Compound  Space group  Case  measured  Theory  Remark  Theoretical lowest direct bandgap [eV]
Cs2SiS4  C2/m  -  -  r2SCAN0  -  4.762
TiMoN2F4  Amm2  -  -  r2SCANh  -  2.575
InAlS3  R3c  shear strain of +3% between the [11-20] and [0001] directions  -  HSE06@PBE  -  2.434
Sc2GaAlO6  P-6m2  uniaxial [11-20] strain of +2.4%  -  hybrid DFT (HSE06)  -  5.145
cubic CsPbBr3  -  uniaxial [110] strain of -1.5%  -  DFT (r2SCAN)  -  1.986
TlVO3  Pbcm  -  -  hybrid DFT (HSE06)  -  4.016
cubic CaTiO3  Pm-3m  P = 6 GPa  CaTiO3 (orthorhombic perovskite, Pnma) at ambient pressure: smallest direct gap 3.5 eV (Gamma-Gamma, approximate)  GW (G₀W₀@PBE)  -  3.925
B1 InN  -  -  InN (P63mc): band gap 0.7 eV (photoluminescence)  hybrid DFT (HSE06)  -  1.787
SnGeS2Se2  -  sheet  -  DFT (PBEsol)  -  0.359
YAlO3  R-3c  -  -  DFT (r2SCAN)  -  5.719
Ba2SrTi3O9  P-3m1  uniaxial [11-20] strain of -3%  -  DFT (PBE)  -  1.768
cubic Ba2BiTaO6  Fm-3m  -  Ba2BiTaO6 (R-3): band gap 3.2 eV (film, 40 nm, optical absorption)  revPBE  -  2.680
rock-salt SnSe  Fm-3m  -  SnSe (orthorhombic (GeS-type, Pnma)): smallest direct gap 1.07 eV (single crystal, 20 K, photoreflectance)  GW (G₀W₀@PBE)  doubtful: the step to a band edge, which was taken from another method's bands, may not hold here  0.234
ZnAl2O4 spinel  Fd-3m  uniaxial [111] strain of +2.25%  -  DFT (PBEsol)  -  3.742
Ba2CaTi3O9  Amm2  +1.5% biaxial strain in the (001) plane  -  DFT (r2SCAN)  -  3.088
CdZn2SeTe2  Cm  -  -  revTPSS  -  0.916
Li2BiNbO6  Amm2  uniaxial [010] strain of -3%  -  DFT (PBEsol)  doubtful: the gap is so narrow that the bands may be crossed or inverted  0.179
Ca5Ga2As6  Pbam  -2.4% isotropic strain within the (100) plane  -  PBE0  -  1.463
ordered Sn0.375Si0.625  P-43m  -  -  GW (G₀W₀@PBE)  -  0.932
zinc-blende AlP  F-43m  -  smallest direct gap 3.6 eV (298 K)  PBE0@PBE  -  4.639
cubic PbTiO3  -  -  -  DFT (LDA)  -  1.600
ZrPtS2Se2  -  sheet, +0.75% uniaxial strain in its plane, at right angles to a shortest lattice vector  -  DFT (PBE)  -  0.872
TiSiO4  P2  (001)-plane biaxial strain: -1.5%, cell clamped out of plane  -  hybrid DFT (HSE06)  -  5.832
tetragonal ZrO2  -  -0.75% isotropic strain within the (110) plane  ZrO2 (tetragonal, P42/nmc): smallest direct gap 5.87 eV (film, nanostructure, 5 nm layers in Al2O3 nanolaminate, Al2O3 absorption subtracted, optical transmission and reflection)  GLLB-SC  -  7.223
SnSi3CGe3  Cm  -0.75% isotropic strain within the (001) plane  -  HSE06@PBE  -  0.542
SnGe3O8  C2/m  on the lattice of SnSi3O8  -  PBE0@PBE  -  6.268
Zn3S2Te  P3m1  -1% isotropic strain within the (0001) plane  -  HSEsol  -  1.208
CsPbBr2Cl  P4/mmm  +0.8% isotropic strain within the (100) plane  unstrained CsPbBr2Cl (alloy, Pnma): band gap 2.59 eV  WC  -  1.561
BaSrHf2O6  P4/mmm  -  -  HSE06@PBE  -  5.501
ZrPtS4  P2/m  -3% isotropic strain within the (100) plane  -  DFT (LDA)  -  0.520
Ge5Si  Imm2  +0.5% isotropic strain within the (001) plane  -  GFN1-xTB (tight binding)  -  0.455
BPO4  P21  P = 15 GPa  -  HSE06@PBE  -  9.598